Computed values

arsenopyrite (iron sulfarsenide), (001) facet, 7.8 Å thin film; LDA (remark: doubtful); γ_surf 1.49 J m⁻²
TiSe (titanium(II) selenide) (space group Pnma, orthorhombic), (001) facet, 12.3 Å thin film; PBEsol; mean NN distance 2.500 angstrom; film thickness measured between the outermost atomic centers 11.21 angstrom; smallest interatomic separation 2.436 angstrom
NbVO5 (space group Cm, monoclinic), (010) facet, 5.5 Å thin film; r²SCAN+D3(BJ)-ATM; ionisation energy 6.88 eV
Al2Sc5N7 (space group I-4m2, tetragonal), C on the N site (site 3 of 4), 14.3% C doping; PBEsol; total spin magnetic moment of the cell 0.959 μ_B; largest atomic spin magnetic moment 0.361 μ_B
ordered NiGe0.125Si0.875 (space group Cm, monoclinic), Ag on the Ni site (site 4 of 6), 6.25% Ag doping; LDA; DOS near EF (about ±0.4 eV) 0.313 states/eV per atom
sphalerite zinc(II) selenide, (110) facet, 8.1 Å thin film; HSE06; ionisation energy 6.38 eV [measured: ionisation energy 6.82 eV ((110) face)]
SnGeSc4Te8 (space group C222); AM05 (remark: doubtful: the gap is so narrow that the bands may be inverted); directional harmonic mean hole mass ⟨1/mh*⟩⁻¹ 0.485 m_e
FeCl3 (iron(III) chloride), Hf on the Fe site in a sheet, 1 of 8 replaced; LAK; work function φ 6.35 eV
LiFeAs (space group P4/nmm), (100) surface, 7.6 Å film; revPBE; net spin moment 0.62 μB per atom
hexagonal molybdenum monophosphide, (11-20) facet, 8.0 Å thin film; PBEsol; work function φ 4.59 eV
Sr2NF (strontium nitride fluoride), (11-20) thin film, thickness ≈ 8 Å, indexed as {110} in the underlying cubic cell, Cl substituted for the outermost F; HSE06; electron affinity (EA) 1.52 eV
Sc5InN6 (space group P-3m1, trigonal), neutral vacancy on the N sublattice (site 1 of 3), 48-atom simulation cell, with respect to the elemental phases; LAK (remark: doubtful: it includes the strain energy of another functional's geometry); defect formation energy 4.11 eV
RuNbO4 (space group Cmmm); PBEsol; DOS near EF (about ±0.4 eV) 0.654 states/eV per atom
2H-SnS2 (space group P-3m1), sheet, 2 layers; PBE+D3(BJ); computed electronic band gap 1.49 eV [measured: SnS2 (P-3m1): band gap 2.27 eV (monolayer)]
ZrSnO4 (space group I41/a, tetragonal); PBE; formation energy -2.44 eV/atom
CsGaS2-mC16, neutral vacancy on the Cs sublattice, 32-atom simulation cell, with respect to the elemental phases; r²SCAN+D4 (remark: doubtful: it includes the strain energy of another functional's geometry); defect formation energy 4.46 eV
VNbS4 (space group Cmmm, orthorhombic), (010) facet, 16.6 Å thin film; PBEsol; work function φ 5.44 eV
Heusler LiAg2In, (110) facet, 9.4 Å thin film; PBE; DOS near EF (about ±0.2 eV) 0.334 states/eV per atom
ordered SnSi1.5Ge1.5C (space group R3m, rhombohedral); r2SCAN; formation energy 0.47 eV/atom
SnGe3Si8 (space group P1, triclinic), neutral O in an interstitial position, 24-atom simulation cell, with respect to the elemental phases; r2SCAN; defect formation energy -2.65 eV
ZrNb2CN2 (space group C2/m, monoclinic), Ti on the Zr site, 1 of 5 replaced; PET-OMat-S (machine-learned potential); energy of substitution 0.17 eV
VCrP2Se8 (space group C2), sheet, 2 layers; LDA; net spin moment 0.40 μB per atom
PtPdTe4 (space group P-3m1); r2SCAN; DOS near EF (about ±0.4 eV) 0.408 states/eV per atom
HfZr2GeO8 (space group Pm), Sc substituting for Zr (site 1 of 2), 1 in 4; PBEsol0; computed largest Eg near the Fermi energy 4.865 eV; computed ε(lowest unoccupied) − ε(highest occupied) 1.320 eV; total spin magnetic moment of the cell 1 μ_B; largest atomic spin magnetic moment 0.535 μ_B
PtCoNi6 (space group P4/mmm, tetragonal); r²SCAN+rVV10; net spin moment 0.88 μB per atom
HfVO4 (space group Cmmm, orthorhombic), (100) facet, 9.8 Å thin film; PBEsol; γ_surf 0.95 J m⁻²
LaAu (space group Pm-3m, cubic); RPBE (remark: doubtful: it includes the strain energy of another functional's geometry); formation energy -0.75 eV/atom
NaBaPbReO6 (space group F-43m, cubic); WC (remark: doubtful); directional harmonic mean hole mass ⟨1/mh*⟩⁻¹ 1.996 m_e
ordered In0.5Ga0.5Se0.5Te0.5 (space group R3m, rhombohedral), Hg on the In site, (0001) biaxial strain ε∥ = -2.4% (ordered-cell indexing), 14.3% Hg; PBE+D3(BJ); cell parameter a 3.962 angstrom; cell length c 24.80 angstrom; mean distance between the dopant and its 4 nearest neighbours 2.674 angstrom; atomic volume change ΔΩ/Ω0 -1.562 %
Sr2TiRuO6 (space group I4/m, tetragonal); PBE; DOS near EF (about ±0.4 eV) 0.267 states/eV per atom; spin polarisation in the vicinity of the Fermi level -51.19 %; largest atomic spin magnetic moment 1.512 μ_B
TiW (space group Cmmm, orthorhombic), (100) facet, 6.3 Å thin film; r2SCAN (remark: doubtful: it includes the strain energy of another functional's geometry); γ_surf 2.90 J m⁻²
ordered Zn0.5Cd0.5Se (space group R3m, rhombohedral), (11-20) facet, 8.3 Å thin film; PBEsol; electron affinity (EA) 4.16 eV